YScIn$_{2}$N$_{4}$ in I-4m2 | PET-OMat-S (machine-learned potential) | G$_{H}$: 92.52 GPa | aggregate Young's modulus Y (VRH): 232.8 GPa | elastic stiffness constant C$_{11}$: 251.5 GPa | elastic stiffness constant C$_{12}$: 93.51 GPa | elastic stiffness constant C$_{13}$: 120.8 GPa | elastic stiffness constant C$_{33}$: 276.5 GPa
cubic rubidium sulfide, (001) plane strained biaxially by +1.6% | DFT (PBEsol) | G$_{H}$: 7.94 GPa | aggregate Young's modulus Y (VRH): 20.55 GPa | strain energy E$_{s}$: 1.053 meV per atom | average in-plane normal stress (+ tensile, − compressive): 0.549 GPa | isotropic Poisson ratio (VRH): 0.294
AlBAs$_{2}$ in R3m | DFT (PBEsol) | G$_{H}$: 59.87 GPa | aggregate Young's modulus Y (VRH): 147.2 GPa | elastic stiffness constant C$_{11}$: 166.6 GPa | elastic stiffness constant C$_{12}$: 42.56 GPa | elastic stiffness constant C$_{13}$: 44.18 GPa
ScAu$_{2}$ in I4/mmm | PET-OMAD-S (machine-learned potential) | G$_{H}$: 51.33 GPa | aggregate Young's modulus Y (VRH): 135.9 GPa | elastic stiffness constant C$_{11}$: 155.2 GPa | elastic stiffness constant C$_{12}$: 122.3 GPa | elastic stiffness constant C$_{13}$: 92.06 GPa | elastic stiffness constant C$_{33}$: 244.8 GPa
Sc3InN4 in I4/mmm | DFT (PBEsol) | G$_{H}$: 138.7 GPa | aggregate Young's modulus Y (VRH): 339.1 GPa | elastic stiffness constant C$_{11}$: 369.6 GPa | elastic stiffness constant C$_{12}$: 119.9 GPa | elastic stiffness constant C$_{13}$: 122.2 GPa
antifluorite Mg2Ge in Fm-3m | DFT (PBEsol) | G$_{H}$: 43.36 GPa | aggregate Young's modulus Y (VRH): 102.2 GPa | elastic stiffness constant C$_{11}$: 112.3 GPa | elastic stiffness constant C$_{12}$: 23.23 GPa | elastic stiffness constant C$_{44}$: 42.58 GPa | isotropic Poisson ratio (VRH): 0.178; vs experimental value: shear modulus = 46.9 GPa (single crystal, isotropic average of measured single-crystal elastic constants), C11 = 117.9 GPa (sound velocities), C12 = 23 GPa (sound velocities), C44 = 46.5 GPa (sound velocities)
TaMoN$_{2}$ in P6$_{3}$/mmc | PET-OMat-S (machine-learned potential) | G$_{H}$: 240.8 GPa | aggregate Young's modulus Y (VRH): 589.5 GPa | elastic stiffness constant C$_{11}$: 628.1 GPa | elastic stiffness constant C$_{12}$: 218.1 GPa | elastic stiffness constant C$_{13}$: 180.3 GPa | elastic stiffness constant C$_{33}$: 803.8 GPa
antifluorite magnesium silicide | DFT (PBEsol) | G$_{H}$: 46.90 GPa | aggregate Young's modulus Y (VRH): 110.1 GPa | elastic stiffness constant C$_{11}$: 119.5 GPa | elastic stiffness constant C$_{12}$: 24.75 GPa | elastic stiffness constant C$_{44}$: 46.56 GPa | isotropic Poisson ratio (VRH): 0.174; vs experimental value: shear modulus = 47.6 GPa (Voigt average from measured stiffnesses), Young's modulus = 120 GPa (antifluorite), C11 = 121 GPa, C12 = 22 GPa, C44 = 46.4 GPa, Poisson's ratio = 0.18
HgZn$_{2}$SSe$_{2}$ in I-4m2 | PET-OMat-S (machine-learned potential) | G$_{H}$: 23.82 GPa | aggregate Young's modulus Y (VRH): 62.30 GPa | elastic stiffness constant C$_{11}$: 89.21 GPa | elastic stiffness constant C$_{12}$: 26.27 GPa | elastic stiffness constant C$_{13}$: 45.04 GPa | elastic stiffness constant C$_{33}$: 74.99 GPa
LiAsH$_{6}$ in R-3 | DFT (PBEsol) | G$_{H}$: 12.06 GPa | aggregate Young's modulus Y (VRH): 30.51 GPa | elastic stiffness constant C$_{11}$: 38.39 GPa | elastic stiffness constant C$_{12}$: 10.03 GPa | elastic stiffness constant C$_{13}$: 15.12 GPa | elastic stiffness constant C$_{33}$: 37.55 GPa
HgZn$_{2}$S$_{2}$Te in P3m1 | Stillinger-Weber (force field) | G$_{H}$: 31.99 GPa | aggregate Young's modulus Y (VRH): 85.31 GPa | elastic stiffness constant C$_{11}$: 147.3 GPa | elastic stiffness constant C$_{12}$: 72.63 GPa | elastic stiffness constant C$_{13}$: 54.57 GPa | elastic stiffness constant C$_{33}$: 118.3 GPa
GaAl2N3 in I-4m2 | DFT (PBEsol) | G$_{H}$: 114.3 GPa | aggregate Young's modulus Y (VRH): 287.5 GPa | elastic stiffness constant C$_{11}$: 390.5 GPa | elastic stiffness constant C$_{12}$: 49.37 GPa | elastic stiffness constant C$_{13}$: 155.5 GPa
Al$_{4}$As$_{3}$Sb in P3m1 | DFT (PBEsol) | G$_{H}$: 34.64 GPa | aggregate Young's modulus Y (VRH): 88.45 GPa | elastic stiffness constant C$_{11}$: 116.5 GPa | elastic stiffness constant C$_{12}$: 44.98 GPa | elastic stiffness constant C$_{13}$: 33.61 GPa
B3 beryllium sulfide, under uniaxial strain of +1% in the [110] direction | DFT (PBEsol) | G$_{H}$: 65.80 GPa | aggregate Young's modulus Y (VRH): 160.5 GPa | strain energy E$_{s}$: 0.643 meV per atom | σ (uniaxial, tension positive): 1.641 GPa | isotropic Poisson ratio (VRH): 0.220
BaCd$_{3}$F$_{8}$ in Pm-3m | DFT (PBEsol) | G$_{H}$: 22.31 GPa | aggregate Young's modulus Y (VRH): 62.00 GPa | maximum zone-centre phonon frequency ω$_{max}$ of the modelled cell: 390.6 cm^-1 | isotropic Poisson ratio (VRH): 0.389 | polycrystalline longitudinal sound velocity: 4.538 km/s | shear sound speed (polycrystalline): 1.933 km/s
antifluorite sodium oxide | DFT (PBEsol) | G$_{H}$: 32.08 GPa | aggregate Young's modulus Y (VRH): 78.86 GPa | elastic stiffness constant C$_{11}$: 107.8 GPa | elastic stiffness constant C$_{12}$: 18.92 GPa | elastic stiffness constant C$_{44}$: 25.73 GPa
Al$_{3}$P$_{2}$N in Imm2 | DFT-LDA | G$_{H}$: 62.43 GPa | aggregate Young's modulus Y (VRH): 157.8 GPa | isotropic Poisson ratio (VRH): 0.264 | empirically estimated Vickers hardness: 9.427 GPa | polycrystalline longitudinal sound velocity: 8.488 km/s
TiTaW2 in P4/mmm | EAM (force field) | G$_{H}$: 100.8 GPa | aggregate Young's modulus Y (VRH): 262.1 GPa | elastic stiffness constant C$_{11}$: 366.4 GPa | elastic stiffness constant C$_{12}$: 119.6 GPa | elastic stiffness constant C$_{13}$: 168.1 GPa | elastic stiffness constant C$_{33}$: 322.8 GPa
fluorite-type LuH2 in Fm-3m | PET-OMat-S (machine-learned potential) | G$_{H}$: 58.43 GPa | aggregate Young's modulus Y (VRH): 143.7 GPa | elastic stiffness constant C$_{11}$: 136.6 GPa | elastic stiffness constant C$_{12}$: 64.44 GPa | elastic stiffness constant C$_{44}$: 80.74 GPa | isotropic Poisson ratio (VRH): 0.229
B2NP in P-4m2 | PET-MAD-S 1.6+D3(BJ) (machine-learned potential) | G$_{H}$: 206.1 GPa | aggregate Young's modulus Y (VRH): 480.2 GPa | elastic stiffness constant C$_{11}$: 480.7 GPa | elastic stiffness constant C$_{12}$: 68.69 GPa | elastic stiffness constant C$_{13}$: 138.6 GPa | elastic stiffness constant C$_{33}$: 505.1 GPa
diamond cubic Si in Fd-3m, at 8 GPa | DFT (PBEsol) | G$_{H}$: 62.51 GPa | aggregate Young's modulus Y (VRH): 160.9 GPa | elastic stiffness constant C$_{11}$: 188.0 GPa | elastic stiffness constant C$_{12}$: 95.10 GPa | elastic stiffness constant C$_{44}$: 76.28 GPa; vs experimental value: Si (Fd-3m) at ambient pressure: shear modulus = 64.1 GPa, Young's modulus = 163 GPa, C11 = 165.7 GPa (single crystal, 298 K, adiabatic), C12 = 65.23 GPa (single crystal, 298 K); Si (cubic, Fd-3m) at ambient pressure: C44 = 80 GPa (single crystal, 298 K, adiabatic)
NaInO$_{2}$ (sodium indate) in R-3m | PET-OMAD-S (machine-learned potential) | G$_{H}$: 56.85 GPa | aggregate Young's modulus Y (VRH): 141.8 GPa | elastic stiffness constant C$_{11}$: 216.3 GPa | elastic stiffness constant C$_{12}$: 72.06 GPa | elastic stiffness constant C$_{13}$: 39.59 GPa | elastic stiffness constant C$_{33}$: 137.2 GPa
Ti$_{2}$TaRu$_{3}$ in P4/mmm | r2SCAN meta-GGA | G$_{H}$: 109.3 GPa | aggregate Young's modulus Y (VRH): 284.6 GPa | elastic stiffness constant C$_{11}$: 412.6 GPa | elastic stiffness constant C$_{12}$: 145.8 GPa | elastic stiffness constant C$_{13}$: 156.2 GPa | elastic stiffness constant C$_{33}$: 422.4 GPa
YRu$_{2}$Si$_{2}$ in Fmmm | PET-OMAD-S (machine-learned potential) | G$_{H}$: 71.14 GPa | aggregate Young's modulus Y (VRH): 183.8 GPa | maximum zone-centre phonon frequency ω$_{max}$ of the modelled cell: 393.5 cm^-1 | isotropic Poisson ratio (VRH): 0.292 | polycrystalline longitudinal sound velocity: 5.837 km/s | shear sound speed (polycrystalline): 3.164 km/s
CdO (cadmium oxide) in Fm-3m | DFT (PBEsol) | G$_{H}$: 49.10 GPa | aggregate Young's modulus Y (VRH): 132.5 GPa | elastic stiffness constant C$_{11}$: 217.4 GPa | elastic stiffness constant C$_{12}$: 110.5 GPa | elastic stiffness constant C$_{44}$: 46.40 GPa | isotropic Poisson ratio (VRH): 0.349
chalcopyrite-type LiPN$_{2}$, under uniaxial strain of -1% in the [100] direction | DFT (PBEsol) | G$_{H}$: 99.82 GPa | aggregate Young's modulus Y (VRH): 242.4 GPa | strain energy E$_{s}$: 0.558 meV per atom | σ (uniaxial, tension positive): -1.871 GPa | isotropic Poisson ratio (VRH): 0.214
Ag$_{3}$Pb in Pm-3m | PET-OMAD-S (machine-learned potential) | G$_{H}$: 17.92 GPa | aggregate Young's modulus Y (VRH): 49.90 GPa | maximum zone-centre phonon frequency ω$_{max}$ of the modelled cell: 125.8 cm^-1 | alloy formation energy referenced to the Fm-3m phases of lead and silver: 96.51 meV per atom | isotropic Poisson ratio (VRH): 0.392 | polycrystalline longitudinal sound velocity: 2.976 km/s
wurtzite GaN in P63mc, +1.6% biaxial strain in the (11-20) plane | DFT (PBEsol) | G$_{H}$: 106.0 GPa | aggregate Young's modulus Y (VRH): 263.8 GPa | strain energy E$_{s}$: 6.091 meV per atom | isotropic Poisson ratio (VRH): 0.244 | polycrystalline longitudinal sound velocity: 7.235 km/s; vs experimental value: unstrained GaN (P63mc): shear modulus = 120 GPa (isotropic average); unstrained GaN (hexagonal, P63mc): Young's modulus = 305 GPa (Voigt average of measured single-crystal stiffnesses); unstrained GaN (wurtzite, P63mc): Poisson's ratio = 0.23, longitudinal speed of sound = 8 km/s
Ga$_{2}$AsN in P-4m2 | PET-OMAD-S (machine-learned potential) | G$_{H}$: 60.50 GPa | aggregate Young's modulus Y (VRH): 152.0 GPa | elastic stiffness constant C$_{11}$: 211.4 GPa | elastic stiffness constant C$_{12}$: 35.08 GPa | elastic stiffness constant C$_{13}$: 66.14 GPa | elastic stiffness constant C$_{33}$: 176.3 GPa
LaScInN$_{3}$ in I4mm | DFT (PBEsol) | G$_{H}$: 66.24 GPa | aggregate Young's modulus Y (VRH): 171.3 GPa | elastic stiffness constant C$_{11}$: 280.1 GPa | elastic stiffness constant C$_{12}$: 54.75 GPa | elastic stiffness constant C$_{13}$: 98.80 GPa
diamond (carbon), under 8 GPa pressure | PET-OMAD-S (machine-learned potential) | G$_{H}$: 484.8 GPa | aggregate Young's modulus Y (VRH): 1074 GPa | elastic stiffness constant C$_{11}$: 1003 GPa | elastic stiffness constant C$_{12}$: 183.0 GPa | elastic stiffness constant C$_{44}$: 542.4 GPa | isotropic Poisson ratio (VRH): 0.108; vs experimental value: C (Fd-3m) at ambient pressure: C11 = 1079 GPa (single crystal, 300 K); C (cubic, Fd-3m) at ambient pressure: C12 = 125 GPa (single crystal); C (diamond, Fd-3m) at ambient pressure: shear modulus = 535.7 GPa (isotropic polycrystal average), Young's modulus = 1141 GPa, C44 = 576 GPa (single crystal, 298 K, adiabatic), Poisson's ratio = 0.07 (298 K)
CsCl-type SiRu in Pm-3m | PET-OMAD-S (machine-learned potential) | G$_{H}$: 113.6 GPa | aggregate Young's modulus Y (VRH): 295.8 GPa | elastic stiffness constant C$_{11}$: 455.2 GPa | elastic stiffness constant C$_{12}$: 146.8 GPa | elastic stiffness constant C$_{44}$: 92.35 GPa | maximum zone-centre phonon frequency ω$_{max}$ of the modelled cell: 313.3 cm^-1